Calculated properties

BeZn2P6 (Pna21) was studied in r2SCAN, where its elastic shear modulus equals 52 GPa and its Young's modulus E equals 129 GPa.
Within r2SCAN, TlGa9(OH)10F20 (P-1) is found to have an elastic shear modulus of 50 GPa and a Young's modulus E of 122 GPa.
Ni2BeSi (Fm-3m, #225) was studied in r2SCAN, where its elastic shear modulus equals 80 GPa and its Young's modulus E equals 215 GPa.
Within r²SCAN+rVV10, Cs2Ge2SiO7 (P-1, #2) is found to have an elastic shear modulus of 25 GPa and a Young's modulus E of 66 GPa.
SrTh2SiBi2 (P-3m1) was studied in r²SCAN+rVV10, where its elastic shear modulus equals 33 GPa and its Young's modulus E equals 83 GPa.
AcB6 (Cmmm, #65) was studied in r2SCAN, where its elastic shear modulus equals 48 GPa and its Young's modulus E equals 125 GPa.
Zn5Re2N8 (I-4m2, #119) was studied in r2SCAN, where its elastic shear modulus equals 59 GPa and its Young's modulus E equals 153 GPa.
Li2BaGeTe4 (I-42m, #121) was studied in r²SCAN+rVV10, where its elastic shear modulus equals 15 GPa and its Young's modulus E equals 38 GPa.
Sr2CuSiI (P63/mmc, #194) was studied in r²SCAN+rVV10, where its elastic shear modulus equals 27 GPa and its Young's modulus E equals 66 GPa.
Within r2SCAN, Ca2Mg6ZnN6 (P63/mmc) is found to have an elastic shear modulus of 62 GPa and a Young's modulus E of 157 GPa.
Si3C5 (I-42m, #121) was studied in r2SCAN, where its elastic shear modulus equals 236 GPa and its Young's modulus E equals 543 GPa.
LiAgCdAl2S5 (C222, #21) was studied in r²SCAN+rVV10, where its elastic shear modulus equals 21 GPa and its Young's modulus E equals 55 GPa.
Nb3GeC2 (P63/mmc, #194) was studied in r2SCAN, where its elastic shear modulus equals 105 GPa and its Young's modulus E equals 272 GPa.
Within r2SCAN, AgSO4 (Pnma, #62) is found to have an elastic shear modulus of 19 GPa and a Young's modulus E of 50 GPa.
CoSc2O4 (Fd-3m, #227) was studied in r²SCAN+U+rVV10, where its elastic shear modulus equals 74 GPa and its Young's modulus E equals 195 GPa.
Within r²SCAN+rVV10, InAsO4 (Pbcn, #60) is found to have an elastic shear modulus of 90 GPa and a Young's modulus E of 232 GPa.
Within r2SCAN, Nb3Bi (P4/nmm, #129) is found to have an elastic shear modulus of 23 GPa and a Young's modulus E of 62 GPa.
Mn8Ge2B3 (Pmmn, #59) was studied in r2SCAN, where its elastic shear modulus equals 100 GPa and its Young's modulus E equals 236 GPa.
Sr14Ni7O27 (Immm, #71) was studied in r²SCAN+U, where its elastic shear modulus equals 62 GPa and its Young's modulus E equals 158 GPa.
Within r²SCAN+rVV10, Na2Ba4C12H7 (P3m1, #156) is found to have an elastic shear modulus of 56 GPa and a Young's modulus E of 135 GPa.
Within r2SCAN, CsC6O3NH4 (P21/c, #14) is found to have an elastic shear modulus of 4 GPa and a Young's modulus E of 12 GPa.
PtTi15O32 (P1, #1) was studied in r2SCAN, where its elastic shear modulus equals 89 GPa and its Young's modulus E equals 233 GPa.
LiAlSiTe4 (I-4, #82) was studied in r²SCAN+rVV10, where its elastic shear modulus equals 15 GPa and its Young's modulus E equals 38 GPa.
Within r2SCAN, OsIrSiP7 (P21) is found to have an elastic shear modulus of 116 GPa and a Young's modulus E of 282 GPa.
Within r²SCAN+rVV10, Mg3SeS2 (Cmcm, #63) is found to have an elastic shear modulus of 46 GPa and a Young's modulus E of 114 GPa.
Ga3Te2Se (Cmcm, #63) was studied in r²SCAN+rVV10, where its elastic shear modulus equals 17 GPa and its Young's modulus E equals 43 GPa.
MgNiAl6V8O32 (R3) was studied in r²SCAN+rVV10, where its elastic shear modulus equals 33 GPa and its Young's modulus E equals 81 GPa.
K2Ba5Nb8O26 (C2/m) was studied in r2SCAN, where its elastic shear modulus equals 33 GPa and its Young's modulus E equals 81 GPa.
Within r²SCAN+rVV10, CdPdIn2Te4 (I-42m, #121) is found to have an elastic shear modulus of 14.4 GPa and a Young's modulus E of 39.1 GPa.
Ni17Al12Si20 (I-43m, #217) was studied in r2SCAN, where its elastic shear modulus equals 81 GPa and its Young's modulus E equals 208 GPa.
Experiment gives CaTiO3 (Pnma) a shear modulus of 106 GPa (ultrasonic interferometry). orthorhombic CaTiO3 (Pnma) was studied in r2SCAN, where its elastic shear modulus equals 113 GPa and its Young's modulus E equals 283 GPa.
TiTaFe4Al2 (P4/mmm, #123) was studied in r2SCAN, where its elastic shear modulus equals 130 GPa and its Young's modulus E equals 326 GPa.